Q: What does SevenNet-l3i5+D3(BJ) (machine-learned potential) give for HgCdSe2 [P63mc]?
A: The volume is 29.2 Å³/atom.

Task: estimate the PBE result for BaMg₂P₂ [No. 164].
Answer: volume 25.4 Å³/atom

Task: estimate the PBEsol result for Sc4In3YN8 [Pm] (+0.8% biaxial strain in the (001) plane).
Answer: volume 12.3 Å³/atom

Task: estimate the vdW-DF-C09 result for Cs₂TlMnCl₆ [No. 225].
Answer: volume 28.7 Å³/atom

Task: estimate the r2SCAN+D3(BJ) result for BiInSb₂Te₆ [No. 160].
Answer: volume 32.9 Å³/atom

Task: estimate the PBE+D3(BJ) result for W₃VS₄Se₄ [No. 187].
Answer: volume 18.3 Å³/atom

Task: estimate the PET-OMat-S (machine-learned potential) result for NiZnSn2 [P-3m1] (-1% biaxial strain in the (11-20) plane).
Answer: volume 19.5 Å³/atom

Q: What does PBE give for Ba₂MgNi₄Ge₄ [No. 63]?
A: The volume is 19.2 Å³/atom.

Q: What does SevenNet-0 (machine-learned potential) give for Ag₂GaVTe₄ [No. 82]?
A: The volume is 31.3 Å³/atom.

Task: estimate the PBE+U result for La₃Mn₂O₇ [No. 63].
Answer: volume 13.9 Å³/atom

Task: estimate the LDA result for cubic Cs₃Sb.
Answer: volume 42.9 Å³/atom

Q: What does PBEsol give for HfZr₃Se₈ [No. 215]?
A: The volume is 23.1 Å³/atom.

Task: estimate the PBEsol result for zincblende SiGe.
Answer: volume 21.5 Å³/atom

Q: What does MACE-MPA-0 (machine-learned potential) give for ScNbNi₂ [No. 6] (uniaxial strain ∥ [001]: -3%)?
A: The volume is 15.3 Å³/atom.

Q: What does rev-vdW-DF2 give for TaAs [I41md]?
A: The volume is 17.6 Å³/atom.

Task: estimate the PBEsol result for CeZr [R-3m].
Answer: volume 23.9 Å³/atom

Task: estimate the PBE+D3(BJ) result for Fe₄AsPCl₂ [No. 99] (ferromagnetic).
Answer: volume 17.0 Å³/atom

Task: estimate the PBE result for Ta₂NbAsO₁₀ [No. 38] ((001) biaxial strain, ε = -1.5%).
Answer: volume 16.0 Å³/atom

Q: What does PBE give for cubic Ag₂O [No. 224]?
A: The volume is 18.8 Å³/atom.
Experimentally, it has a volume of 17.50 Å³/atom (diffraction).

Q: What does PBE give for SiGe₅N₈ [No. 6] ((001) biaxial strain, ε = +1.6%)?
A: The volume is 12.7 Å³/atom.

Task: estimate the MACE-MPA-0 (machine-learned potential) result for TiVCo2Si2 [P21/m] (-1% biaxial strain in the (001) plane).
Answer: volume 12.5 Å³/atom

Task: estimate the SevenNet-0 (machine-learned potential) result for quaternary Heusler VMnCoAl [F-43m].
Answer: volume 12.2 Å³/atom

Task: estimate the PBE result for AlTaO₄ [No. 65] ((100) biaxial strain, ε = +2%).
Answer: volume 11.0 Å³/atom
In the lab, unstrained AlTaO4 (C2/m) shows a volume of 11.73 Å³/atom (diffraction).

Q: What does PBE give for antiperovskite ZnCNi₃?
A: The volume is 10.7 Å³/atom.

Task: estimate the PET-OMat-S (machine-learned potential) result for ZrTaNbN₃ [No. 44] (uniaxial strain ∥ [100]: -0.5%).
Answer: volume 11.3 Å³/atom

Q: What does PBEsol give for NbTaSi₂ [No. 25]?
A: The volume is 15.6 Å³/atom.

Task: estimate the PBE+U result for LuAgMnO4 [Pbcm].
Answer: volume 13.0 Å³/atom

Q: What does PET-OMAD-S (machine-learned potential) give for BaPb₂Zr₃O₉ [No. 38] (uniaxial strain ∥ [100]: +2%)?
A: The volume is 14.7 Å³/atom.

Task: estimate the rVV10 result for ZrHf2SSe5 [P3m1].
Answer: volume 25.3 Å³/atom

Task: estimate the optB88-vdW result for FePS₃ [No. 12] ((001) biaxial strain, ε = +1.2%) (remark: not the ground state).
Answer: volume 20.0 Å³/atom
In the lab, unstrained FePS3 (C2/m) shows a volume of 19.57 Å³/atom (diffraction).

Q: What does PET-OMat-S (machine-learned potential) give for PdSb₄ [No. 68]?
A: The volume is 25.4 Å³/atom.

Q: What does PET-OMat-S (machine-learned potential) give for MgZn3S2Se2 [P3m1] (at 4 GPa)?
A: The volume is 21.3 Å³/atom.